Computed values

Fe (Fm-3m) was studied in SevenNet-l3i5 (machine-learned potential), where its arithmetic mean of the Voigt and Reuss shear moduli equals 68.88 GPa, its Hill-averaged Young's modulus equals 174.2 GPa, its stiffness matrix element C11 equals 139.8 GPa, its stiffness matrix element C12 equals 114.9 GPa, its stiffness matrix element C44 equals 174.4 GPa and its VRH Poisson's ratio equals 0.264. When Fe (Im-3m) is measured, the shear modulus is 82.19 GPa (single crystal, resonant ultrasound at room temperature) and the Young's modulus is 210 GPa (99% Fe). When Fe (α) is measured, the Poisson's ratio is 0.29 (298 K, isotropic solid).
Within PET-OMAD-S (machine-learned potential), intermetallic AuPd4 (R-3m) is found to have an arithmetic mean of the Voigt and Reuss shear moduli of 37.08 GPa, a Hill-averaged Young's modulus of 104.2 GPa, a stiffness matrix element C11 of 249.4 GPa, a stiffness matrix element C12 of 160.2 GPa, a stiffness matrix element C13 of 143.4 GPa and a stiffness matrix element C33 of 267.6 GPa.
Zr2MgN3Cl (P4/mmm) was studied in MACE-MPA-0 (machine-learned potential), where its arithmetic mean of the Voigt and Reuss shear moduli equals 70.34 GPa, its Hill-averaged Young's modulus equals 182.6 GPa, its stiffness matrix element C11 equals 317.1 GPa, its stiffness matrix element C12 equals 73.16 GPa, its stiffness matrix element C13 equals 45.12 GPa and its stiffness matrix element C33 equals 398.9 GPa.
Within SevenNet-l3i5 (machine-learned potential), anti-Ruddlesden-Popper Sr4Sb2O (I4/mmm) is found to have an arithmetic mean of the Voigt and Reuss shear moduli of 18.42 GPa, a Hill-averaged Young's modulus of 47.51 GPa, a stiffness matrix element C11 of 65.35 GPa, a stiffness matrix element C12 of 26.48 GPa, a stiffness matrix element C13 of 23.76 GPa and a stiffness matrix element C33 of 60.44 GPa.
Within MACE-MPA-0 (machine-learned potential), the calcium titanium rhenium oxide Ca2TiReO6 (Fm-3m) is found to have an arithmetic mean of the Voigt and Reuss shear moduli of 69.60 GPa, a Hill-averaged Young's modulus of 186.0 GPa, a stiffness matrix element C11 of 342.0 GPa, a stiffness matrix element C12 of 112.5 GPa, a stiffness matrix element C44 of 49.20 GPa and a VRH Poisson's ratio of 0.336.
Within PBE+D3, NaAsS2 (R-3m) (at 4.5 GPa) is found to have an arithmetic mean of the Voigt and Reuss shear moduli of 43.29 GPa, a Hill-averaged Young's modulus of 108.0 GPa, a stiffness matrix element C11 of 143.1 GPa, a stiffness matrix element C12 of 35.86 GPa and a stiffness matrix element C13 of 45.84 GPa.
Within MACE-MPA-0 (machine-learned potential), ZnMgSi2O6 (R3) is found to have an arithmetic mean of the Voigt and Reuss shear moduli of 89.55 GPa, a Hill-averaged Young's modulus of 230.2 GPa, a stiffness matrix element C11 of 392.2 GPa, a stiffness matrix element C12 of 142.0 GPa, a stiffness matrix element C13 of 71.90 GPa and a stiffness matrix element C33 of 288.2 GPa.
CsCl-type RbI was studied in MS2 (remark: doubtful: the smearing may have much effect on the result), where its arithmetic mean of the Voigt and Reuss shear moduli equals 6.10 GPa, its Hill-averaged Young's modulus equals 15.84 GPa, its stiffness matrix element C11 equals 23.24 GPa, its stiffness matrix element C12 equals 7.99 GPa, its VRH Poisson's ratio equals 0.298 and its polycrystalline longitudinal elastic wave velocity vl equals 2.288 km s⁻¹. When RbI (Fm-3m) is measured, the shear modulus is 4.9 GPa (polycrystal, 298 K), the Young's modulus is 13 GPa (polycrystal, 298 K), the Poisson's ratio is 0.303 (isotropic average of measured elastic constants) and the longitudinal speed of sound is 2.25 km/s (at 298 K).